DFT results

- MgRhCuZn (space group Pmmm): optB86b-vdW V/N 14 Å³ per atom
- monoclinic C2HgN2S2 (space group No. 14): r2SCAN+D3(BJ) V/N 19 Å³ per atom [experimental value: C2HgN2S2 (C2/m): volume 20.12 Å³/atom (diffraction)]